Computed values

InGa2AlP4 (space group No. 82)
functional: DFT-PBEsol
mean electronic relative permittivity: 10.15
long-wavelength refractive index (mean over directions): 3.186

BaMgPt2In (space group I-4m2)
functional: hybrid DFT (HSE06)
density of states within about 0.2 eV of the Fermi level: 0.399 states/eV per atom

TaPtCu4 (space group No. 216)
functional: DFT (r2SCAN)
lowest optical phonon at the zone centre (negative if imaginary): 100.0 cm⁻¹

Ca4ZnAl (space group P4/mmm)
functional: DFT-PBEsol
lowest optical phonon at the zone centre (negative if imaginary): 59.12 cm⁻¹

Ga4Al3P7 (space group No. 160)
functional: DFT (r2SCAN)
hole mass (harmonic mean over directions): 0.326 m_e

CaZnSi2N4 (space group No. 82)
functional: DFT-PBEsol
long-wavelength refractive index (mean over directions): 2.321
birefringence (extraordinary less ordinary index): -0.048

Mn2FeMoO6 (space group No. 146)
functional: r²SCAN-L
remark: doubtful
density of states within about 0.2 eV of the Fermi level: 0.455 states/eV per atom
spin polarisation near the Fermi level: -61.52 %
largest spin moment on one atom: 3.874 μB
measured: ordered moment 3.8 μB (for Mn, 10 K, powder neutron diffraction)

AuFeI4 (space group No. 82), using the AgFeI4 cell parameters
functional: TASK
largest spin moment on one atom: 3.844 μB

Ti2Zr2N (space group No. 123)
functional: DFT-PBEsol
calculated band gap: 0.0 eV

MgY2Rh2 (space group Immm), at 6 GPa
functional: hybrid DFT (HSE06)
lowest optical phonon at the zone centre (negative if imaginary): 112.6 cm⁻¹

Ta3InB (space group No. 221)
functional: DFT (LDA)
formation energy: 0.0 eV/atom

BSi2P (space group I-42d), +2.4% uniaxial strain along [100]
functional: DFT (LDA)
volume: 15 Å³/atom

Ti3AlCN MAX phase (space group No. 164)
functional: PET-OMAD-S (machine-learned potential)
remark: without LO-TO splitting
highest zone-center phonon: 678 cm-1

MgAg2PbSe4 (space group I-42m)
functional: DFT (r2SCAN)
formation energy: -0.5 eV/atom

V2Co3 (space group No. 139)
functional: SevenNet-l3i5 (machine-learned potential)
lowest optical phonon at the zone centre (negative if imaginary): 107.1 cm⁻¹

PtNiAl2 (space group Fm-3m)
functional: DFT (r2SCAN)
lattice constant a: 5.949 Å
density: 9.708 g/cm³
mean distance to the nearest neighbour: 2.576 Å
shortest distance from Pt to another atom: 2.576 Å

Nb2WVC4 (space group No. 8)
functional: DFT-PBEsol
lowest optical phonon at the zone centre (negative if imaginary): 136.6 cm⁻¹
electron-phonon coupling constant λ: 0.643
electrons' mean free path at 300 K: 2.414 nm

Au3P2 (space group No. 115)
functional: DFT (LDA)
calculated band gap: 0.0 eV

ScZrTi2As2 (space group I4mm)
functional: hybrid DFT (HSE06)
lowest optical phonon at the zone centre (negative if imaginary): 136.0 cm⁻¹

LiHgBr3 (space group No. 12), -0.5% biaxial strain parallel to (001)
functional: CHGNet 0.3.0+D3(BJ) (machine-learned potential)
lowest optical phonon at the zone centre (negative if imaginary): 16.66 cm⁻¹

Ba5SSe4 (space group Immm)
functional: PBEsol+D3(BJ)
remark: doubtful
electron effective mass: 0.40 m_e

Nb4Ni4SiGe3 (space group I4mm)
functional: SevenNet-0 (machine-learned potential)
remark: without LO-TO splitting
highest zone-center phonon: 365 cm-1

Fr2GeCl4 (space group No. 139)
functional: HISS
elastic constant C13: 9.70 GPa
elastic constant C33: 34.66 GPa
elastic constant C44: 4.78 GPa
Poisson's ratio (Hill average): 0.305
longitudinal speed of sound in a polycrystal: 2.631 km/s
transverse speed of sound in a polycrystal: 1.394 km/s

BaCa2SeO6 (space group R-3)
functional: PET-OMat-S (machine-learned potential)
lowest optical phonon at the zone centre (negative if imaginary): 104.0 cm⁻¹